Task: estimate the TM result for a neutral tin vacancy (8-fold site) in CsRb3Cd2Sn2 (space group Pm, No. 6) (32-atom host supercell) (remark: doubtful).
Answer: net spin moment of the cell 0.283 μB and largest spin moment on one atom 0.013 μB

Q: What does r2SCAN give for rhodium incorporated on the vanadium sublattice in A15 V3Ge (site fraction 1/24)?
A: The density of states within about 0.4 eV of the Fermi level is 1.022 states/eV per atom.

Task: estimate the HSE12s result for HfNbInC(11-20) (space group P-3m1, No. 164) (8.1 Å slab).
Answer: work function 3.4 eV

In the lab, La2SbO2 (anti-ThCr2Si2 type tetragonal, I4/mmm) shows a band gap of 0.17 eV (film, optical absorption).
Q: What does HSE12s+SOC give for La2SbO2 (space group I4/mmm, No. 139)?
A: The theoretical band gap is 0.0 eV.

Q: What does HSEsol give for VW8(110) (space group I4/mmm, No. 139) (13.3 Å slab) (remark: doubtful: it includes the strain energy of another functional's geometry)?
A: The surface energy is 3.9 J/m².

Q: What does PBEsol give for SrHN(010) (space group Cmcm, No. 63) (12.6 Å slab)?
A: The electron affinity is 1.5 eV.

Task: estimate the BLYP result for IrCo4Ag3(11-20) (space group P3m1, No. 156) (5.3 Å slab) (remark: doubtful: it includes the strain energy of another functional's geometry).
Answer: surface energy 1.1 J/m²

Task: estimate the PBEsol result for a neutral gallium vacancy in Hf2GaC (space group R-3m, No. 166) (28-atom host supercell).
Answer: density of states within about 0.4 eV of the Fermi level 0.367 states/eV per atom

Q: What does r2SCAN+D4 give for SrCa4Ag2 (space group P21/m)?
A: The density of states within about 0.4 eV of the Fermi level is 0.810 states/eV per atom.

Q: What does vdW-DF2 give for Nb substituting for Cu in spinel GeCu2O4 (space group I41/amd) (1 in 8) (remark: doubtful: it includes the strain energy of another functional's geometry)?
A: The substitution energy is -6.3 eV.

Q: What does DD-r2SCANH give for a neutral germanium vacancy (next to 1 Ni, 3 Pt and 6 Ti) in Ti4Pt3NiGe4 (space group Amm2, No. 38) (24-atom host supercell)?
A: The theoretical widest gap near the Fermi level is 0.347 eV and the theoretical gap between filled and empty levels is 0.000 eV.

Task: estimate the PBEsol result for Nb2CN(100) (space group Imm2, No. 44) (6.0 Å slab).
Answer: surface energy 3.0 J/m²

Q: What does PBEsol give for the (10-10) surface of CrNi5 (space group P-62m) (7.4 Å film)?
A: The work function is 4.8 eV.

Q: What does LDA give for gallium incorporated on the zinc sublattice in ZnAlPS (space group R3m, No. 160) (site fraction 1/16) (remark: doubtful)?
A: The substitution energy is 1.4 eV.

Q: What does r2SCAN give for Mn3Fe4 (space group I4mm, No. 107) (remark: doubtful)?
A: The density of states within about 0.2 eV of the Fermi level is 0.902 states/eV per atom, the spin polarisation near the Fermi level is -16.07 % and the largest spin moment on one atom is 2.845 μB.

Task: estimate the PBEsol result for a neutral vanadium-on-iron antisite in Ta2VFe3 (space group R-3m, No. 166) (24-atom cell, chemical potentials of the pure elements).
Answer: formation energy 0.3 eV